Relaxed structures from a DFT study of Sr on Ga's site in GaP (F-43m)

They can include metastable forms and reference structures, such as a clean host or a free molecule. Learned potentials proposed many of the starting structures, and made any amorphous part.

A periodic cell (Ga26P27Sr, charge -1), relaxed in r2SCAN with forces of up to 0.12 eV/Å left:
54
Lattice="-8.178 0 8.178 0 8.178 8.178 -8.178 8.178 0" pbc="T T T"
Ga -2.744 0.058 2.744
Ga -5.465 2.791 2.724
Ga -8.255 5.489 2.779
P -4.113 4.157 4.099
P -6.836 6.869 4.082
P -9.559 9.6 4.091
Ga -5.403 0.099 5.404
Ga -8.222 2.749 5.487
Ga -2.739 2.796 5.457
Ga -10.93 5.479 5.453
Ga -5.483 5.524 5.473
Ga -8.207 8.226 5.45
P -6.831 4.133 6.824
P -9.562 6.852 6.819
P -4.096 6.869 6.827
P -12.28 9.619 6.837
P -6.836 9.578 6.828
P -9.57 12.342 6.85
Ga -5.481 2.784 8.225
Ga -13.519 5.36 8.173
Ga -8.196 5.49 8.191
Ga -2.793 5.496 8.241
Ga -10.929 8.22 8.174
Ga -5.46 8.227 8.199
Ga -8.203 10.949 8.184
P -9.549 4.101 9.541
P -12.295 6.851 9.537
P -14.967 9.614 9.546
P -6.854 12.336 9.548
P -6.82 6.848 9.559
P -9.561 9.576 9.555
P -4.093 9.595 9.551
P -12.302 12.295 9.56
P -9.706 14.936 9.689
Ga -8.167 2.708 10.861
Ga -10.913 5.484 10.889
Ga -5.458 5.488 10.945
Ga -8.183 8.213 10.918
Ga -13.652 8.275 10.901
Ga -10.928 10.947 10.925
P -15.027 12.213 12.211
P -9.559 6.849 12.273
P -12.262 9.551 12.28
P -6.834 9.606 12.268
P -9.55 12.276 12.305
P -12.24 15.081 12.252
Ga -8.208 5.393 13.532
Ga -13.632 10.922 13.625
Ga -10.883 8.265 13.664
P -14.343 14.38 14.323
P -9.49 9.543 15.004
P -12.184 12.186 15.014
Sr -15.964 15.742 16.104
Ga -10.833 10.851 16.332

A periodic cell (Ga26P27Sr, charge +1), relaxed in r2SCAN:
54
Lattice="-8.178 0 8.178 0 8.178 8.178 -8.178 8.178 0" pbc="T T T"
Ga -2.771 0.505 2.746
Ga -5.513 2.93 2.684
Ga -8.279 5.407 2.976
P -4.092 4.201 4.077
P -6.845 6.866 4.106
P -9.493 9.719 4.178
Ga -5.246 0.158 5.23
Ga -2.7 2.932 5.498
Ga -5.49 5.486 5.467
Ga -8.203 8.211 5.473
P -6.815 4.055 6.803
P -9.535 6.798 6.798
P -4.127 6.869 6.821
P -12.182 9.595 6.756
P -6.849 9.605 6.825
P -9.506 12.488 6.898
Ga -5.569 2.568 8.133
Ga -13.506 5.504 8.078
Ga -10.88 8.193 8.143
Ga -8.173 5.426 8.161
Ga -5.496 8.216 8.176
Ga -8.203 10.984 8.186
Ga -2.999 5.41 8.258
Sr -8.338 15.301 8.318
P -9.542 4.09 9.526
P -6.809 6.802 9.52
P -12.255 6.867 9.517
P -15.109 9.413 9.457
P -9.527 9.56 9.515
P -4.2 9.721 9.471
P -12.379 12.066 9.503
P -6.91 12.484 9.492
P -10.329 14.718 10.313
Ga -8.125 2.702 10.803
Ga -5.502 5.337 10.814
Ga -10.881 5.51 10.864
Ga -13.673 8.24 10.855
Ga -8.157 8.192 10.865
Ga -10.93 10.837 10.914
P -11.992 14.769 11.975
P -9.532 6.866 12.24
P -6.77 9.593 12.168
P -15 12.201 12.215
P -12.289 9.492 12.273
P -9.517 12.066 12.366
Ga -8.09 5.503 13.487
Ga -13.624 10.891 13.606
Ga -10.871 8.243 13.655
Ga -8.146 10.747 13.733
Ga -10.832 13.515 13.665
P -14.57 14.923 14.554
P -12.236 12.204 14.982
P -9.474 9.416 15.093
Ga -10.821 10.884 16.283

A periodic cell (Ga26P27Sr, atomic moments summing to 0.6 μB), relaxed in r2SCAN:
54
Lattice="-8.178 0 8.178 0 8.178 8.178 -8.178 8.178 0" pbc="T T T"
Ga -5.474 2.827 2.698
Ga -2.789 0.191 2.769
Ga -8.217 5.392 2.877
P -4.098 4.164 4.072
P -6.833 6.851 4.086
P -9.533 9.626 4.107
Ga -5.377 0.149 5.354
Ga -8.203 8.208 5.448
Ga -2.722 2.832 5.451
Ga -5.483 5.483 5.46
P -6.825 4.081 6.809
P -9.546 6.828 6.805
P -4.109 6.853 6.81
P -12.244 9.611 6.799
P -6.829 9.576 6.804
P -9.519 12.384 6.827
Ga -13.506 5.434 8.122
Ga -10.904 8.212 8.146
Ga -5.532 2.668 8.191
Ga -2.89 5.403 8.194
Ga -8.181 5.455 8.165
Ga -5.474 8.208 8.177
Ga -8.192 10.948 8.16
Sr -8.234 15.473 8.258
P -9.541 4.097 9.527
P -6.819 6.826 9.529
P -12.266 6.859 9.52
P -15.057 9.491 9.486
P -9.544 9.575 9.522
P -4.127 9.623 9.509
P -12.352 12.181 9.53
P -6.852 12.376 9.497
P -10.081 14.624 10.063
Ga -8.148 2.701 10.827
Ga -10.893 5.496 10.868
Ga -5.461 5.453 10.886
Ga -8.17 8.211 10.877
Ga -13.662 8.253 10.869
Ga -10.925 10.898 10.912
P -9.542 6.86 12.242
P -6.823 9.61 12.224
P -14.994 12.213 12.195
P -12.249 15.017 12.24
P -12.273 9.52 12.264
P -9.543 12.174 12.346
Ga -8.141 5.444 13.484
Ga -13.621 10.909 13.606
Ga -10.9 13.626 13.628
Ga -10.879 8.25 13.652
Ga -8.208 10.836 13.706
P -14.585 14.755 14.566
P -12.207 12.206 14.983
P -9.493 9.47 15.056
Ga -10.833 10.872 16.311

A periodic cell (Ga26P27Sr, charge -1), relaxed in r2SCAN with forces of up to 0.10 eV/Å left:
54
Lattice="-8.178 0 8.178 0 8.178 8.178 -8.178 8.178 0" pbc="T T T"
Sr -7.628 8.175 0.597
Ga -2.77 5.483 2.725
Ga -0.094 2.765 2.764
Ga -5.333 8.206 2.874
P -4.148 4.095 4.06
P -6.866 6.819 4.057
P -9.629 9.507 4.051
Ga -2.784 2.722 5.42
Ga -0.044 5.438 5.436
Ga -5.486 5.474 5.439
Ga -8.235 8.183 5.426
Ga -5.483 10.906 5.44
P -6.85 4.095 6.785
P -9.589 6.798 6.793
P -4.108 6.823 6.806
P -12.33 9.509 6.755
P -6.863 9.533 6.796
P -9.6 12.267 6.786
Ga -5.443 2.762 8.117
Ga -10.956 8.18 8.147
Ga -8.233 10.909 8.147
Ga -2.721 10.861 8.14
Ga -8.219 5.44 8.165
Ga -2.775 5.434 8.164
Ga -5.496 8.166 8.162
P -9.605 4.1 9.537
P -12.331 6.82 9.519
P -6.854 6.793 9.532
P -9.585 9.531 9.517
P -4.144 9.546 9.519
P -12.271 12.261 9.489
P -6.881 12.289 9.512
P -9.751 14.875 9.634
P -14.417 10.171 10.15
Ga -5.507 5.386 10.884
Ga -2.84 8.13 10.887
Ga -8.222 8.167 10.89
Ga -10.938 10.905 10.897
Ga -5.523 10.91 10.87
Ga -8.299 13.599 10.91
P -12.333 14.958 12.237
P -9.579 6.827 12.282
P -6.87 9.543 12.25
P -9.568 12.224 12.298
P -15.079 12.26 12.295
P -12.172 9.535 12.389
Ga -5.502 8.129 13.556
Ga -10.96 13.61 13.609
Ga -8.252 10.859 13.671
Ga -10.811 8.22 13.757
P -14.937 14.881 14.824
P -12.271 12.223 15.001
P -9.453 9.516 15.12
Ga -13.66 13.597 16.271

A periodic cell (Ga63P64Sr, charge -1), relaxed in r2SCAN:
128
Lattice="-10.904 0 10.904 0 10.904 10.904 -10.904 10.904 0" pbc="T T T"
Ga -8.072 8.079 0.008
Ga -5.452 2.723 2.728
Ga -8.173 5.455 2.723
Ga -5.449 8.173 2.722
Ga -13.648 10.901 2.749
P -4.084 4.086 4.091
P -6.812 6.814 4.092
P -9.538 9.542 4.088
P -12.267 12.27 4.091
Ga -10.904 10.902 5.449
Ga -10.892 16.305 5.41
Ga -8.171 2.719 5.452
Ga -10.898 5.443 5.457
Ga -5.446 5.448 5.452
Ga -8.18 8.18 5.452
Ga -5.443 10.9 5.456
Ga -13.626 13.626 5.457
P -6.811 4.087 6.816
P -9.534 6.808 6.816
P -4.086 6.814 6.817
P -12.266 9.537 6.816
P -6.809 9.535 6.815
P -14.991 12.264 6.809
P -9.536 12.265 6.814
P -12.264 14.991 6.81
Ga -8.087 0.023 8.095
Ga -0.006 8.086 8.084
Ga -8.176 5.449 8.184
Ga -10.902 8.173 8.177
Ga -5.447 8.18 8.185
Ga -13.632 10.904 8.175
Ga -8.172 10.903 8.177
Ga -16.352 13.625 8.178
Ga -10.901 13.631 8.175
Ga -13.622 16.358 8.178
P -9.534 4.085 9.544
P -12.263 6.81 9.543
P -6.807 6.809 9.543
P -14.99 9.536 9.539
P -9.535 9.536 9.541
P -4.081 9.539 9.546
P -12.264 12.265 9.541
P -6.808 12.264 9.543
P -14.989 14.994 9.536
P -9.536 14.991 9.541
P -17.721 12.281 9.556
P -12.272 17.731 9.556
Ga -10.9 5.444 10.908
Ga -13.63 8.173 10.905
Ga -8.171 8.173 10.907
Ga -16.355 10.9 10.901
Ga -10.9 10.901 10.904
Ga -5.442 10.902 10.909
Ga -13.631 13.631 10.904
Ga -8.17 13.632 10.906
Ga -16.351 16.35 10.908
Ga -5.401 16.303 10.9
Ga -10.899 16.359 10.904
Ga -19.065 13.665 10.95
Ga -13.666 19.065 10.952
P -12.268 4.087 12.273
P -14.989 6.806 12.267
P -9.535 6.811 12.27
P -17.723 9.55 12.277
P -12.263 9.536 12.269
P -6.809 9.536 12.272
P -14.99 12.263 12.271
P -9.535 12.265 12.269
P -4.085 12.27 12.273
P -17.689 15.014 12.272
P -12.263 14.991 12.27
P -6.805 14.991 12.271
P -15.017 17.686 12.272
P -9.55 17.732 12.277
P -20.345 12.386 12.377
P -12.406 20.331 12.411
Ga -13.625 5.453 13.63
Ga -10.899 8.172 13.636
Ga -13.628 10.899 13.636
Ga -8.169 10.903 13.635
Ga -21.798 13.638 13.639
Ga -16.353 13.631 13.636
Ga -10.897 13.63 13.636
Ga -19.075 16.35 13.633
Ga -13.63 16.353 13.637
Ga -16.352 19.073 13.634
Ga -19.067 10.952 13.663
Ga -10.947 19.065 13.674
P -12.26 6.804 14.996
P -14.99 9.529 14.997
P -9.531 9.534 14.996
P -17.686 12.263 15.022
P -12.262 12.264 14.999
P -6.801 12.261 14.997
P -20.436 14.979 14.984
P -14.989 14.988 14.998
P -9.527 14.993 14.995
P -17.719 17.717 14.997
P -12.264 17.683 15.027
P -14.985 20.434 14.991
Ga -16.309 21.795 16.317
Ga -13.619 8.173 16.358
Ga -10.893 10.898 16.361
Ga -19.073 13.629 16.354
Ga -13.628 13.63 16.363
Ga -16.353 16.356 16.36
Ga -19.075 19.076 16.369
Ga -13.629 19.073 16.358
P -20.457 17.636 17.647
P -12.269 9.548 17.728
P -15.005 12.26 17.703
P -9.546 12.277 17.727
P -17.713 14.987 17.722
P -12.259 15.007 17.702
P -14.989 17.716 17.726
P -17.646 20.464 17.652
Ga -13.643 10.947 19.084
Ga -16.346 13.627 19.08
Ga -10.938 13.653 19.08
Ga -13.625 16.349 19.079
Ga -19.075 16.357 19.079
Ga -16.361 19.078 19.079
P -19.869 19.879 19.876
P -12.345 12.36 20.374
P -14.973 14.976 20.442
P -17.634 17.632 20.459
Sr -21.478 21.425 21.542
Ga -13.627 13.631 21.798

A periodic cell (Ga63P64Sr, charge +1), relaxed in r2SCAN with forces of up to 0.10 eV/Å left:
128
Lattice="-10.904 0 10.904 0 10.904 10.904 -10.904 10.904 0" pbc="T T T"
Ga -2.749 0.47 2.742
Ga -5.499 2.852 2.704
Ga -8.234 5.541 2.712
Ga -10.99 8.089 2.982
P -4.096 4.143 4.089
P -6.832 6.847 4.082
P -9.559 9.569 4.102
P -12.2 12.415 4.166
Ga -5.394 0.091 5.391
Ga -8.158 2.733 5.429
Ga -8.18 13.629 5.447
Ga -2.711 2.853 5.491
Ga -10.857 5.327 5.532
Ga -5.468 5.488 5.454
Ga -13.572 8.07 5.513
Ga -8.191 8.182 5.463
Ga -10.909 10.916 5.478
Ga -5.457 10.894 5.454
P -6.804 4.09 6.8
P -9.54 6.795 6.817
P -4.093 6.846 6.82
P -12.262 9.525 6.814
P -6.831 9.547 6.825
P -14.933 12.282 6.781
P -9.553 12.291 6.831
P -12.252 15.08 6.871
Ga -8.025 0.057 8.019
Ga -5.432 2.732 8.153
Ga -13.607 5.43 8.177
Ga -8.186 5.433 8.181
Ga -2.728 5.54 8.221
Ga -16.332 8.169 8.177
Ga -10.897 8.161 8.182
Ga -5.468 8.183 8.185
Ga -13.62 10.891 8.179
Ga -8.19 10.913 8.184
Ga -10.915 13.655 8.196
Ga -8.181 16.358 8.178
P -9.542 4.067 9.538
P -12.263 6.807 9.537
P -6.821 6.794 9.535
P -14.988 9.54 9.537
P -9.54 9.533 9.537
P -17.685 12.278 9.512
P -12.264 12.263 9.538
P -6.836 12.291 9.547
P -14.967 14.984 9.515
P -4.108 9.569 9.552
P -9.565 15.034 9.558
P -12.267 17.85 9.629
Ga -13.587 2.768 10.818
Ga -19.033 8.203 10.837
Ga -5.538 5.326 10.854
Ga -10.898 5.442 10.894
Ga -16.337 5.463 10.89
Ga -13.623 8.175 10.898
Ga -8.185 8.159 10.893
Ga -16.357 10.904 10.895
Ga -10.903 10.894 10.901
Ga -5.483 10.917 10.901
Ga -19.137 13.563 10.903
Ga -13.634 13.616 10.901
Ga -8.202 13.656 10.907
Ga -10.936 16.392 10.925
Ga -2.989 8.088 10.985
Sr -11.171 20.965 11.17
P -20.494 12.234 12.246
P -4.173 12.415 12.194
P -6.877 15.082 12.245
P -12.264 4.098 12.261
P -14.994 6.828 12.262
P -9.542 6.807 12.259
P -12.267 9.538 12.265
P -6.817 9.526 12.256
P -17.729 9.556 12.263
P -14.997 12.26 12.264
P -9.541 12.264 12.26
P -17.766 14.921 12.254
P -12.264 14.976 12.26
P -15.116 17.523 12.27
P -9.638 17.851 12.256
P -13.095 20.104 13.09
Ga -10.823 2.767 13.583
Ga -8.184 5.429 13.603
Ga -13.616 5.475 13.612
Ga -5.518 8.071 13.567
Ga -16.361 8.195 13.619
Ga -10.901 8.174 13.621
Ga -13.631 10.902 13.628
Ga -8.182 10.89 13.614
Ga -19.104 10.962 13.601
Ga -16.383 13.598 13.63
Ga -10.905 13.616 13.63
Ga -13.651 16.266 13.649
P -14.722 20.217 14.717
P -6.787 12.281 14.928
P -12.265 6.827 14.991
P -14.994 9.542 14.99
P -9.54 9.54 14.986
P -17.728 12.243 15.01
P -12.269 12.261 14.994
P -15.019 14.942 15.012
P -20.432 15.007 14.998
P -9.519 14.985 14.961
P -17.736 17.681 14.993
P -12.272 17.524 15.113
Ga -10.894 5.462 16.335
Ga -8.18 8.169 16.329
Ga -13.624 8.194 16.355
Ga -10.901 10.903 16.353
Ga -13.636 13.601 16.377
Ga -16.366 16.331 16.359
P -17.58 20.416 17.576
P -12.269 9.556 17.724
P -15.013 12.245 17.724
P -9.518 12.278 17.68
P -17.731 14.983 17.728
P -20.439 17.697 17.693
P -14.997 17.681 17.73
P -12.257 14.92 17.761
Ga -10.844 8.201 19.027
Ga -13.606 10.963 19.099
Ga -16.354 13.629 19.081
Ga -10.908 13.563 19.133
P -20.167 20.388 20.159
P -15 15.008 20.427
P -17.696 17.698 20.436
P -12.251 12.233 20.49

A periodic cell (Ga63P64Sr, atomic moments summing to 0.6 μB), relaxed in r2SCAN:
128
Lattice="-10.904 0 10.904 0 10.904 10.904 -10.904 10.904 0" pbc="T T T"
Ga -5.412 5.413 0.007
Ga -5.467 2.746 2.73
Ga -8.185 5.478 2.721
Ga -2.824 0.104 2.824
Ga -10.92 8.104 2.854
P -4.09 4.098 4.09
P -6.816 6.826 4.089
P -9.541 9.555 4.092
P -12.258 12.3 4.108
Ga -8.175 2.743 5.439
Ga -0.007 5.415 5.415
Ga -5.453 0.015 5.454
Ga -2.73 2.745 5.467
Ga -10.899 5.404 5.5
Ga -5.453 5.458 5.453
Ga -13.634 8.173 5.467
Ga -8.184 8.181 5.456
Ga -10.912 10.908 5.458
Ga -5.452 10.895 5.453
P -6.814 4.097 6.815
P -9.542 6.813 6.82
P -4.088 6.826 6.817
P -12.268 9.54 6.819
P -6.82 9.54 6.82
P -14.991 12.273 6.817
P -9.542 12.271 6.817
P -12.267 15.004 6.829
Ga -8.081 0.094 8.081
Ga -5.438 2.745 8.175
Ga -13.627 5.444 8.184
Ga -8.184 5.451 8.184
Ga -2.72 5.479 8.185
Ga -16.345 8.173 8.177
Ga -10.906 8.175 8.182
Ga -5.457 8.18 8.183
Ga -13.632 10.905 8.178
Ga -8.182 10.907 8.182
Ga -10.905 13.631 8.182
Ga -8.171 16.344 8.171
P -9.54 4.083 9.541
P -12.266 6.811 9.543
P -6.82 6.812 9.543
P -14.992 9.54 9.542
P -9.542 9.54 9.543
P -4.094 9.555 9.54
P -17.699 12.298 9.547
P -12.268 12.266 9.542
P -6.817 12.271 9.542
P -14.981 15.004 9.542
P -9.543 15 9.544
P -12.25 17.767 9.556
Ga -10.903 5.444 10.904
Ga -5.498 5.406 10.899
Ga -18.971 8.123 10.876
Ga -2.853 8.107 10.917
Ga -13.628 8.175 10.903
Ga -8.182 8.175 10.906
Ga -16.352 10.909 10.898
Ga -10.905 10.903 10.905
Ga -5.459 10.907 10.911
Ga -19.106 13.62 10.928
Ga -13.628 13.631 10.904
Ga -8.182 13.631 10.905
Ga -10.906 16.365 10.906
Sr -10.936 21.096 10.962
P -12.267 4.086 12.268
P -14.99 6.815 12.268
P -9.542 6.811 12.267
P -12.267 9.54 12.267
P -6.818 9.54 12.269
P -17.718 9.554 12.267
P -20.432 12.289 12.281
P -14.992 12.27 12.268
P -9.541 12.266 12.269
P -4.109 12.3 12.258
P -17.735 14.973 12.272
P -12.267 14.999 12.268
P -6.829 15.005 12.268
P -15.069 17.64 12.278
P -9.556 17.766 12.25
P -12.743 20.075 12.742
Ga -8.182 5.446 13.628
Ga -13.625 5.453 13.625
Ga -16.354 8.183 13.625
Ga -10.903 8.176 13.627
Ga -5.466 8.173 13.635
Ga -13.628 10.907 13.628
Ga -8.178 10.905 13.633
Ga -19.087 10.962 13.623
Ga -21.779 13.626 13.607
Ga -16.364 13.624 13.634
Ga -10.904 13.631 13.629
Ga -13.642 16.34 13.642
P -12.267 6.814 14.99
P -14.989 9.54 14.989
P -9.541 9.539 14.992
P -17.705 12.257 15.01
P -12.268 12.27 14.993
P -6.816 12.273 14.992
P -20.444 14.98 14.984
P -14.999 14.979 15.001
P -9.541 15.003 14.982
P -17.722 17.709 14.993
P -15.032 20.44 15.034
P -12.277 17.639 15.072
Ga -8.177 8.174 16.346
Ga -13.625 8.182 16.354
Ga -10.898 10.908 16.352
Ga -19.08 13.626 16.35
Ga -13.634 13.623 16.365
Ga -16.358 16.351 16.358
P -12.268 9.554 17.717
P -15.007 12.256 17.708
P -9.546 12.296 17.7
P -17.716 14.981 17.717
P -12.27 14.97 17.739
P -20.437 17.649 17.654
P -14.992 17.708 17.723
P -17.679 20.439 17.681
Ga -10.877 8.126 18.971
Ga -13.621 10.96 19.09
Ga -16.35 13.626 19.08
Ga -10.929 13.614 19.111
P -20.04 20.156 20.039
P -12.275 12.278 20.441
P -14.981 14.976 20.445
P -17.652 17.648 20.437
Ga -13.603 13.622 21.779

A periodic cell (Ga26P27Sr, charge -1), relaxed in r2SCAN with forces of up to 0.14 eV/Å left:
54
Lattice="-8.178 0 8.178 0 8.178 8.178 -8.178 8.178 0" pbc="T T T"
Ga -2.761 5.478 2.731
Ga -0.068 2.756 2.76
P -4.119 4.102 4.094
P -6.849 6.834 4.082
P -9.598 9.526 4.087
Ga -0.053 5.416 5.42
Ga -2.759 2.733 5.46
Ga -5.474 5.486 5.459
Ga -8.211 8.199 5.458
Ga -5.477 10.909 5.459
P -6.835 4.111 6.813
P -9.562 6.818 6.825
P -4.094 6.83 6.829
P -12.31 9.531 6.804
P -6.839 9.542 6.831
P -9.58 12.279 6.829
Ga -5.426 2.798 8.166
Ga -8.2 5.457 8.197
Ga -2.761 5.455 8.205
Ga -10.934 8.19 8.179
Ga -5.468 8.18 8.194
Ga -2.683 10.838 8.156
Ga -8.208 10.919 8.181
Sr -15.808 8.019 8.544
P -9.588 4.098 9.546
P -12.319 6.828 9.531
P -9.563 9.541 9.548
P -12.263 12.284 9.534
P -6.847 12.297 9.531
P -6.831 6.81 9.558
P -4.11 9.548 9.551
P -9.705 14.886 9.665
P -14.575 10.005 9.99
Ga -2.783 8.146 10.913
Ga -8.198 8.177 10.917
Ga -10.927 10.911 10.919
Ga -5.484 10.923 10.894
Ga -13.674 13.59 10.921
Ga -8.259 13.606 10.942
Ga -13.54 8.225 11.035
P -12.278 14.974 12.246
P -9.573 6.829 12.288
P -6.84 9.556 12.267
P -15.075 12.241 12.289
P -9.548 12.228 12.315
P -12.189 9.542 12.377
Ga -5.437 8.165 13.552
Ga -10.921 13.621 13.636
Ga -10.828 8.228 13.741
Ga -8.226 10.873 13.685
P -14.771 14.739 14.701
P -12.216 12.192 15.009
P -9.448 9.508 15.092
Ga -13.585 13.556 16.295

A periodic cell (Ga26P27Sr, charge +1), relaxed in r2SCAN with forces of up to 0.19 eV/Å left:
54
Lattice="-8.178 0 8.178 0 8.178 8.178 -8.178 8.178 0" pbc="T T T"
Ga -5.458 2.893 2.701
Ga -2.811 0.294 2.855
Ga -8.231 5.421 2.947
P -4.061 4.18 4.098
P -6.81 6.851 4.127
P -9.514 9.64 4.195
Ga -5.304 0.316 5.357
Ga -5.409 10.855 5.445
Ga -2.659 2.917 5.508
Ga -10.823 5.355 5.524
Ga -5.45 5.483 5.486
Ga -8.171 8.197 5.495
Ga -8.163 2.618 5.567
P -6.787 4.064 6.822
P -9.506 6.798 6.832
P -4.09 6.858 6.835
P -12.145 9.649 6.84
P -6.81 9.575 6.847
P -9.452 12.472 6.892
Ga -13.39 5.425 8.107
Ga -10.777 2.618 8.184
Ga -8.145 5.419 8.182
Ga -10.835 8.202 8.17
Ga -5.463 8.19 8.2
Ga -13.69 10.827 8.206
Ga -8.15 10.972 8.189
Sr -8.123 15.243 8.204
Ga -2.905 5.446 8.269
P -9.507 4.067 9.544
P -6.793 6.796 9.543
P -12.203 6.852 9.528
P -15.05 9.42 9.467
P -9.491 9.582 9.537
P -4.15 9.622 9.549
P -6.837 12.454 9.499
P -12.318 12.138 9.559
P -10.097 14.746 10.145
Ga -16.324 10.815 10.826
Ga -10.848 5.478 10.884
Ga -13.631 8.222 10.881
Ga -8.13 8.195 10.874
Ga -10.894 10.864 10.937
Ga -13.659 13.544 10.865
P -9.492 6.851 12.239
P -6.792 9.633 12.192
P -14.966 12.128 12.197
P -12.232 9.482 12.282
P -12.253 14.825 12.302
P -9.509 12.122 12.373
Ga -8.067 5.441 13.436
Ga -10.827 8.222 13.676
P -14.357 14.744 14.401
P -12.152 12.115 15.008
P -9.41 9.388 15.117

A periodic cell (Ga63P64Sr, charge +1), relaxed in r2SCAN:
128
Lattice="-10.904 0 10.904 0 10.904 10.904 -10.904 10.904 0" pbc="T T T"
Ga -5.402 5.415 0.013
Ga -5.481 2.783 2.737
Ga -8.184 5.532 2.717
Ga -2.838 0.183 2.838
Ga -10.939 8.155 2.875
P -4.093 4.12 4.095
P -6.811 6.86 4.09
P -9.538 9.584 4.103
P -12.259 12.336 4.128
Ga -8.167 2.787 5.424
Ga -0.011 5.414 5.403
Ga -5.457 0.064 5.459
Ga -2.736 2.782 5.481
Ga -10.892 5.421 5.498
Ga -5.449 5.489 5.453
Ga -13.629 8.19 5.478
Ga -8.185 8.2 5.463
Ga -10.917 10.929 5.468
Ga -5.451 10.904 5.452
P -6.808 4.123 6.811
P -9.542 6.825 6.822
P -4.087 6.861 6.814
P -12.267 9.555 6.826
P -6.821 9.558 6.823
P -14.988 12.291 6.823
P -9.544 12.289 6.821
P -12.269 15.035 6.842
Ga -8.071 0.196 8.074
Ga -10.942 2.721 8.221
Ga -5.421 2.787 8.17
Ga -13.627 5.453 8.18
Ga -8.185 5.464 8.186
Ga -2.714 5.531 8.187
Ga -16.329 8.187 8.181
Ga -10.904 8.185 8.186
Ga -5.461 8.201 8.187
Ga -13.628 10.922 8.18
Ga -8.182 10.925 8.183
Ga -10.906 13.651 8.184
P -9.543 4.093 9.543
P -12.268 6.819 9.54
P -6.82 6.825 9.543
P -14.981 9.554 9.541
P -9.54 9.555 9.541
P -4.102 9.585 9.539
P -12.264 12.283 9.542
P -6.82 12.289 9.546
P -14.963 15.039 9.54
P -9.542 15.022 9.545
P -17.677 12.343 9.552
P -12.234 17.83 9.571
Ga -13.587 2.718 10.87
Ga -8.22 2.725 10.941
Ga -5.497 5.421 10.893
Ga -10.902 5.457 10.905
Ga -18.926 8.151 10.868
Ga -13.621 8.186 10.905
Ga -8.184 8.186 10.905
Ga -2.873 8.157 10.94
Ga -16.337 10.931 10.89
Ga -10.903 10.915 10.903
Ga -5.468 10.928 10.918
Ga -8.184 13.649 10.909
Ga -13.619 13.653 10.899
Ga -10.9 16.399 10.902
Sr -10.891 20.948 10.898
P -20.47 12.247 12.24
P -9.568 17.828 12.237
P -12.264 4.092 12.265
P -14.984 6.823 12.266
P -9.537 6.819 12.27
P -17.702 9.585 12.268
P -12.265 9.556 12.268
P -6.825 9.554 12.269
P -14.985 12.292 12.262
P -9.542 12.281 12.266
P -4.128 12.336 12.26
P -17.733 14.982 12.272
P -12.26 15.026 12.263
P -6.841 15.036 12.27
P -15.07 17.655 12.288
P -12.744 20.175 12.746
Ga -10.869 2.72 13.587
Ga -13.622 5.46 13.624
Ga -8.178 5.454 13.629
Ga -16.342 8.201 13.621
Ga -10.902 8.185 13.623
Ga -5.475 8.191 13.629
Ga -13.623 10.927 13.624
Ga -8.178 10.922 13.63
Ga -19.094 10.984 13.616
Ga -16.363 13.633 13.634
Ga -10.896 13.654 13.622
Ga -13.64 16.351 13.642
P -12.263 6.823 14.986
P -14.983 9.56 14.984
P -9.539 9.554 14.983
P -17.704 12.264 15.006
P -12.259 12.291 14.986
P -6.82 12.291 14.99
P -20.439 14.978 14.974
P -14.995 14.986 14.999
P -9.537 15.04 14.966
P -17.718 17.72 14.992
P -15.033 20.443 15.035
P -12.287 17.656 15.073
Ga -13.619 8.201 16.344
Ga -8.179 8.187 16.331
Ga -10.888 10.931 16.339
Ga -19.077 13.632 16.347
Ga -13.63 13.632 16.365
Ga -16.354 16.359 16.354
P -20.424 17.649 17.636
P -12.266 9.585 17.703
P -15.004 12.263 17.705
P -9.549 12.341 17.679
P -17.71 14.985 17.713
P -12.268 14.982 17.735
P -14.991 17.718 17.72
P -17.688 20.439 17.69
Ga -10.865 8.153 18.927
Ga -13.613 10.985 19.097
Ga -16.345 13.63 19.079
Ga -19.068 16.346 19.068
P -19.948 20.162 19.952
P -14.974 14.979 20.441
P -17.636 17.649 20.424
P -12.237 12.244 20.475

A periodic cell (Ga26P27Sr, charge -1), relaxed in r2SCAN:
54
Lattice="-8.178 0 8.178 0 8.178 8.178 -8.178 8.178 0" pbc="T T T"
Ga -5.459 2.79 2.705
Ga -2.773 0.094 2.769
Ga -8.181 5.362 2.837
P -4.083 4.143 4.067
P -6.825 6.856 4.065
P -9.518 9.613 4.073
Ga -5.438 0.06 5.434
Ga -2.714 2.793 5.439
Ga -10.9 5.485 5.424
Ga -5.462 5.489 5.438
Ga -8.187 8.219 5.436
Ga -8.195 2.683 5.522
P -6.81 4.114 6.805
P -9.534 6.844 6.801
P -4.087 6.851 6.804
P -12.263 9.601 6.797
P -6.807 9.576 6.801
P -9.504 12.338 6.79
Ga -10.869 2.753 8.133
Ga -2.82 5.394 8.15
Ga -13.576 5.482 8.104
Ga -10.901 8.227 8.146
Ga -5.497 2.711 8.185
Ga -8.17 5.48 8.168
Ga -5.444 8.215 8.176
Ga -8.177 10.946 8.159
Sr -8.425 15.754 8.568
P -9.541 4.131 9.538
P -6.8 6.842 9.532
P -12.27 6.871 9.514
P -9.529 9.572 9.525
P -4.088 9.607 9.519
P -12.324 12.213 9.507
P -6.812 12.337 9.499
P -14.985 9.61 9.567
P -10.195 14.388 10.181
Ga -8.13 2.782 10.881
Ga -10.895 5.523 10.881
Ga -5.408 5.493 10.893
Ga -8.152 8.222 10.893
Ga -13.629 8.27 10.888
Ga -10.904 10.926 10.898
P -14.964 12.297 12.227
P -9.526 6.868 12.258
P -12.254 9.561 12.271
P -6.808 9.597 12.261
P -12.283 15.082 12.293
P -9.524 12.19 12.351
Ga -8.116 5.487 13.561
Ga -10.877 8.259 13.645
Ga -13.615 10.945 13.612
P -14.848 14.931 14.832
P -9.535 9.547 15.034
P -12.224 12.278 14.977
